PtAs2 in Pa-3 / RPBE / formation energy per atom -0.44 eV atom⁻¹; vs expt.: formation enthalpy = -176 kJ/mol (give or take 0.051, at 298 K, from decomposition pressures by torsion effusion)